compound; space group; experiment; method; volume [Å³ per atom]
GeSe; I4/mmm, no. 139; GeSe (Pnma): volume 22.57 Å³/atom (diffraction); rev-vdW-DF2; 24.2